{"formula": "YScCO", "sg": "P6₃mc, No. 186", "case": "using the YAlCO cell parameters", "xc": "DFT-PBEsol", "50th-percentile optical transition energy [eV]": 3.882}
{"formula": "Hf₂Mg₂C", "sg": "R3̄m, No. 166", "xc": "rMS-RPBEl", "cell volume per atom [Å³ per atom]": 20.0}
{"formula": "BaPd₃Ge", "sg": "I4mm, No. 107", "xc": "DFT-r2SCAN", "formation energy [eV atom⁻¹]": -0.65}
{"formula": "Zr₄PSe₅", "sg": "C2/m, No. 12", "case": "+2.4% isotropic strain within the (001) plane", "xc": "DFT-r2SCAN", "maximum distance from Se to its first-shell neighbors [angstrom]": 2.864, "lattice strain perpendicular to the (001) planes [%]": -1.382}
{"formula": "Y₂IrZn", "sg": "P4/mmm, No. 123", "xc": "DFT-PBEsol", "bulk modulus B_0 [GPa]": 93}
{"formula": "W₃SiC", "sg": "Cmcm, No. 63", "xc": "PET-OMAD-S (machine-learned potential)", "remark": "without LO-TO splitting", "highest phonon wavenumber at q = 0 (without LO–TO splitting) [cm-1]": 796}
{"formula": "Yb₂CN₂Cl₂", "sg": "C2/m, No. 12", "xc": "HLE17", "remark": "4f levels left out", "hole effective mass (harmonic mean over directions) [m0]": 1.787}
{"formula": "RuCu5Pd3", "sg": "Imm2", "xc": "WC", "magnetic moment [μB/atom]": 0.15}
{"formula": "MnAlB", "sg": "Cmmm, No. 65", "xc": "DFT-PBEsol", "Debye temperature Θ_D from the average sound velocity [K]": 562.8}
{"formula": "kesterite Cu2ZnSnSe4", "sg": "I-4", "case": "+1.5% shear strain between [100] and [001]", "xc": "DFT-r2SCAN", "energy difference ΔE with respect to the unstrained lattice [meV atom⁻¹]": 0.631, "τ_shear [GPa]": 0.569}
{"formula": "Cr₂SnC", "sg": "R3m, No. 160", "xc": "MACE-MPA-0 (machine-learned potential)", "G_VRH [GPa]": 22.46, "Young's modulus (Voigt–Reuss–Hill average) [GPa]": 62.98, "elastic constant C11 [GPa]": 165.8, "elastic constant C12 [GPa]": 101.9, "elastic constant C13 [GPa]": 62.29, "elastic constant C33 [GPa]": 179.7}
{"formula": "MgMnSe₂", "sg": "P4̄m2, No. 115", "xc": "GW (G0W0@r2SCAN)", "theoretical band gap [eV]": 2.71}
{"formula": "Ba₂Fe₂OSe₂Br₂", "sg": "I4/mmm, No. 139", "xc": "PBEsol+SOC", "magnetic moment [μB/atom]": 0.87}
{"formula": "Ni₅Si₂", "sg": "C2/c, No. 15", "xc": "DFT-PBEsol", "remark": "doubtful: it relaxed to a cell whose proportions differ from the given one's by over 8%", "Debye temperature Θ_D from the average sound velocity [K]": 405.5}
{"formula": "Mo₂Co₃Al", "sg": "P4/mmm, No. 123", "xc": "PET-OMat-S (machine-learned potential)", "G_VRH [GPa]": 116.0, "Young's modulus (Voigt–Reuss–Hill average) [GPa]": 296.1, "energy relative to the Cmmm phase [meV atom⁻¹]": -66.74, "Poisson's ratio (Hill)": 0.277, "polycrystalline longitudinal sound velocity [km s⁻¹]": 6.541, "transverse acoustic velocity v_T in polycrystalline form [km s⁻¹]": 3.634}
{"formula": "BaGe₃O₄", "sg": "P6̄2c, No. 190", "case": "+2.4% isotropic strain within the (101̄0) plane", "xc": "evGW@r2SCAN", "theoretical band gap [eV]": 3.86}
{"formula": "RbCuCrTe₂", "sg": "I4̄m2, No. 119", "xc": "MS-PBEl", "magnetic moment [μB/atom]": 0.80}
{"formula": "Cd₄GeSiO₈", "sg": "P2/m, No. 10", "case": "using the Cd₄SnSiO₈ cell parameters", "xc": "LAK", "CBM effective mass [m0]": 0.19}
{"formula": "NaLi₂AcP₂", "sg": "P3̄m1, No. 164", "case": "under uniaxial strain of +0.8% in the [0001] direction", "xc": "DFT-r2SCAN", "cell volume per atom [Å³ per atom]": 20.3}
{"formula": "Al₂PSb", "sg": "I4̄2d, No. 122", "case": "ε = -2.4% along [100], all other strain components zero", "xc": "M06-2X", "theoretical band gap [eV]": 3.69}
{"formula": "ScTiHf₂Pd₁₂", "sg": "I4/mmm, No. 139", "case": "under uniaxial strain of -0.5% in the [100] direction", "xc": "SevenNet-0 (machine-learned potential)", "energy difference ΔE with respect to the unstrained lattice [meV atom⁻¹]": 0.157, "σ_uniaxial (tensile > 0) [GPa]": -0.639}
{"formula": "arsenic monoselenide", "sg": "P2₁/c, No. 14", "case": "under uniaxial strain of +1% in the [010] direction", "xc": "rev-vdW-DF2", "cell volume per atom [Å³ per atom]": 26.1, "measured": "unstrained AsSe (P21/c): volume 26.65 Å³/atom (diffraction)"}
{"formula": "N-Nb2O5", "sg": "C2/m", "case": "-1.5% biaxial strain in the (100) plane", "xc": "PET-OMAD-S (machine-learned potential)", "cell volume per atom [Å³ per atom]": 13.9, "measured": "unstrained Nb2O5 (C2/c): volume 11.91 Å³/atom (diffraction)"}
{"formula": "Ag2HfWO6", "sg": "Fm-3m", "xc": "QSGW", "theoretical min. direct gap [eV]": 3.683}